crystal; symmetry; case; expt.; functional; remark; result
Y4NO3; Pm-3m, #221; -; -; optB86b-vdW; -; DOS near EF (about ±0.2 eV) 0.282 states/eV per atom
Mo3Sn; Pm-3n; on the lattice of Mo3Al; -; TM; -; DOS near EF (about ±0.2 eV) 0.545 states/eV per atom
TiVC; P4/nmm, #129; -; -; SOGGA; -; DOS near EF (about ±0.2 eV) 0.760 states/eV per atom
anti-CdI2-type Ti2O; P-3m1; -1% uniaxial strain along [1-100]; -; GGA-PBEsol; -; "DOS near EF (about ±0.2 eV) 0.363 states/eV per atom; average vF 3.719 10⁵ m/s; E_strain 1.043 meV atom⁻¹; applied uniaxial stress (σ > 0 for tension) -2.791 GPa"
FeAl; Pm-3m, #221; -; ordered moment = 0 μB (for Fe); AM05; -; "DOS near EF (about ±0.2 eV) 1.112 states/eV per atom; average vF 3.128 10⁵ m/s; spin polarization P close to the Fermi level -72.29 %; maximum local spin moment 0.719 μ_B"
ScGe; Pnma, #62; -; -; HISS; -; DOS near EF (about ±0.2 eV) 0.330 states/eV per atom
Ta3Tl; P4/mmm, #123; under an applied pressure of 3 GPa; -; vdW-DF3-opt1; -; "DOS near EF (about ±0.2 eV) 0.522 states/eV per atom; average vF 3.669 10⁵ m/s"
Ni4N; Pm-3m; -; -; mBEEF; -; "DOS near EF (about ±0.2 eV) 1.029 states/eV per atom; spin polarization P close to the Fermi level -59.97 %; maximum local spin moment 0.884 μ_B"
Zr2NbCo2; Immm, #71; -; -; vdW-DF2; -; DOS near EF (about ±0.2 eV) 1.046 states/eV per atom
Ni2Ag2SnSb; P4mm, #99; -; -; r2SCAN+rVV10; doubtful; DOS near EF (about ±0.2 eV) 0.416 states/eV per atom
Sr2Pd; I4/mmm; -; -; GGA-PBEsol; doubtful; "DOS near EF (about ±0.2 eV) 0.613 states/eV per atom; average vF 3.811 10⁵ m/s"
B2 CoFe; -; -; ordered moment = 2.8 μB (for Fe, ordered alloy, approximate, neutron diffraction and magnetization); mTASK; -; "DOS near EF (about ±0.2 eV) 0.158 states/eV per atom; average vF 11.75 10⁵ m/s; spin polarization P close to the Fermi level 46.08 %; maximum local spin moment 3.152 μ_B"
HfZrTi2N4; Pmmm, #47; -; -; r2SCAN+D3(BJ)-ATM; -; DOS near EF (about ±0.2 eV) 0.404 states/eV per atom
ordered Nb0.5Ta0.5Mo2; Cmmm, #65; -; -; r2SCAN+SOC; -; DOS near EF (about ±0.2 eV) 0.407 states/eV per atom
Ta2Ru3IrAl2; P4mm, #99; -; -; HSE06; -; DOS near EF (about ±0.2 eV) 0.337 states/eV per atom
Cu2SiSe3; Imm2, #44; -; -; r2SCAN+D3(BJ)+SOC; -; DOS near EF (about ±0.2 eV) 0.068 states/eV per atom
Nb2CdCl6; C2/m, #12; -; -; rVV10; -; DOS near EF (about ±0.2 eV) 0.364 states/eV per atom
HfIn3N4; Pm-3m, #221; ε_biax = +0.8% in the (110) plane; -; rVV10; -; "DOS near EF (about ±0.2 eV) 0.279 states/eV per atom; E_strain 1.218 meV atom⁻¹; mean biaxial stress (tension positive) 1.996 GPa"
CuGa7; Fm-3m; on the lattice of AgGa7; -; HSE12; -; DOS near EF (about ±0.2 eV) 0.265 states/eV per atom
L21 TaCo2Ga; -; ε_biax = -2.4% in the (001) plane; -; PBEsol+SOC; -; "DOS near EF (about ±0.2 eV) 0.631 states/eV per atom; maximum local spin moment 0.829 μ_B; largest orbital moment magnitude on any atom 0.050 μ_B"
TaSi2; P4/nmm, #129; -; -; WC; -; DOS near EF (about ±0.2 eV) 0.337 states/eV per atom
Ga4AlN2As3; R3m, #160; lattice fixed to that of Ga4AlN2P3; -; AM05; -; DOS near EF (about ±0.2 eV) 0.097 states/eV per atom
CaAu4ZnIn; I-4m2, #119; -; -; r²SCAN; -; DOS near EF (about ±0.2 eV) 0.354 states/eV per atom
BaSrFe2O6; Fm-3m, #225; -; -; HSE12s; -; "DOS near EF (about ±0.2 eV) 0.093 states/eV per atom; spin polarization P close to the Fermi level 100 %; maximum local spin moment 3.933 μ_B"